Q: What does r2SCAN meta-GGA give for CaCu2HfS4 (I222, No. 23) (3 GPa)?
A: The median energy of the optical transitions is 4.569 eV.

Q: What does HSE06 hybrid DFT give for ordered Mg0.5Cd0.25Zn0.25S (P3m1, No. 156) ((0001) biaxial strain, ε = +1.2%)?
A: The calculated smallest direct gap is 3.049 eV, the hole mass (harmonic mean over directions) is 0.694 m_e, the energy relative to the unstrained cell is 2.049 meV/atom and the mean in-plane stress, positive in tension is 1.308 GPa.

Experimentally, unstrained Ni2Si (Pnma) has a volume of 10.87 Å³/atom (diffraction).
Task: estimate the PET-MAD-S 1.6 (machine-learned potential) result for delta-dinickel silicide ((100) biaxial strain, ε = -0.75%).
Answer: volume 11 Å³/atom

Task: estimate the vdW-DF2 result for BaGa2Se4 (Cccm, No. 66).
Answer: volume 32 Å³/atom

Q: What does r2SCAN meta-GGA give for GeRb2Se4Zn (P4/nbm, No. 125)?
A: The energy relative to the I-42m order is 10.04 meV/atom.

Experiment gives unstrained Ni (Fm-3m) a saturation moment per atom of 0.6 μB (bulk).
Q: What does r²SCAN+SOC give for hcp Ni (P63/mmc) (+0.75% shear strain between [0001] and [1-100])?
A: The net magnetic moment is 0.7 μB/atom.

Q: What does HISS give for CrN4Ti4 (I4/m, No. 87) ((001) biaxial strain, ε = +2.4%)?
A: The net magnetic moment is 0.3 μB/atom.

Task: estimate the PBEsol+SOC result for PbWS2Se2 (P-3m1).
Answer: density of states within about 0.2 eV of the Fermi level 0.374 states/eV per atom

Task: estimate the HSE06+D3(BJ) result for In3Te4 (R-3m, No. 166) (+1.6% [1-100] uniaxial strain).
Answer: calculated band gap 0.0 eV

Task: estimate the PBEsol+DMFT result for As2CrRu (Pmc21, No. 26).
Answer: largest lasting moment of a d shell in the paramagnet 2.096 μB and largest instantaneous moment of a d shell 2.724 μB

Q: What does r2SCAN meta-GGA give for Co4GaSc5 (P4/mmm, No. 123)?
A: The net magnetic moment is 0.2 μB/atom.

Task: estimate the PET-MAD-S 1.6+D3(BJ) (machine-learned potential) result for Li2TeI6 (R-3).
Answer: formation energy -1.0 eV/atom

Task: estimate the DFT (PBEsol) result for Cd4HgTe6Zn (P3m1, No. 156) (ε = +3% along [0001], all other strain components zero).
Answer: energy relative to the unstrained cell 6.435 meV/atom and uniaxial stress, positive in tension 2.171 GPa

Q: What does DFT (PBEsol) give for BiCs4Cu2P (Amm2, No. 38)?
A: The lowest optical phonon at the zone centre (negative if imaginary) is 34.54 cm⁻¹, the onset of strong absorption (10 per μm) is 1.569 eV, the reflectance at 589 nm is 35.56 %, the refractive index at 589 nm is 3.573, the extinction coefficient at 589 nm is 1.126 and the refractive index at 193 nm is 1.032.

Q: What does LAK give for NiPtSn8 (C222, No. 21)?
A: The density of states within about 0.2 eV of the Fermi level is 0.353 states/eV per atom.

Q: What does DFT (PBEsol) give for Be3CdHg3S7 (R3m, No. 160)?
A: The volume is 20 Å³/atom.

Task: estimate the r2SCAN meta-GGA result for copper(II) molybdate (Cmcm, No. 63).
Answer: largest spin moment on one atom 0.688 μB

Q: What does r2SCAN meta-GGA give for Ti4C3Sn (R-3m) (on the lattice of Ti4C3Bi)?
A: The density of states within about 0.2 eV of the Fermi level is 0.421 states/eV per atom.

Task: estimate the HSE06 hybrid DFT result for NaScAg2Cl6 (R3) (at 1.5 GPa).
Answer: calculated band gap 4.5 eV

Task: estimate the r²SCAN+rVV10 result for TaTiW5 (Fmm2, No. 42).
Answer: density of states within about 0.2 eV of the Fermi level 0.591 states/eV per atom

Task: estimate the rev-vdW-DF2 result for AsGa5InN5 (P3m1, No. 156).
Answer: volume 14 Å³/atom

Q: What does DFT (PBEsol) give for As4BeSi2Sn (I-4, No. 82)?
A: The density of states within about 0.2 eV of the Fermi level is 0.533 states/eV per atom.

Q: What does r2SCAN meta-GGA give for Co4FePt (F-43m, No. 216)?
A: The bulk modulus is 211 GPa.

Task: estimate the PBEsol+DMFT result for AuCo2Cu2In (P3m1, No. 156) (8 GPa).
Answer: largest lasting moment of a d shell in the paramagnet 0.632 μB, largest instantaneous moment of a d shell 1.490 μB and mass enhancement of the quasiparticles 2.143

Q: What does HSE06+D3 give for S4Se2Sn2Zr (C2/m, No. 12)?
A: The calculated band gap is 1.2 eV.

Q: What does HSE06 hybrid DFT give for Co6MnV (P-6m2, No. 187)?
A: The density of states within about 0.2 eV of the Fermi level is 0.530 states/eV per atom.

Q: What does PET-OMat-S (machine-learned potential) give for Ag2AlTi (P4/mmm, No. 123) (with the lattice vectors of TiCu2Al)?
A: The lowest optical phonon at the zone centre (negative if imaginary) is 136.5 cm⁻¹.

Q: What does HSE06 hybrid DFT give for ordered Cs0.25Li0.75TaS3 (Im-3, No. 204)?
A: The calculated band gap is 0.7 eV.

Q: What does CHGNet 0.3.0 (machine-learned potential) give for Ag3CuO12V4 (Immm, No. 71) ((001) biaxial strain, ε = +1.5%)?
A: The volume is 11 Å³/atom.

Q: What does PBEsol+SOC give for Al4Co5Fe (P4/mmm, No. 123) (5 GPa)?
A: The density of states within about 0.2 eV of the Fermi level is 0.474 states/eV per atom, the largest spin moment on one atom is 2.732 μB and the largest orbital moment on one atom, in size is 0.048 μB.

Q: What does DFT (PBEsol) give for Zr2Ti3Si4 (P21/c)?
A: The volume is 16 Å³/atom.

Q: What does DFT-LDA give for NbSiSe (P4/nmm) (-1.6% biaxial strain in the (001) plane)?
A: The calculated band gap is 0.0 eV.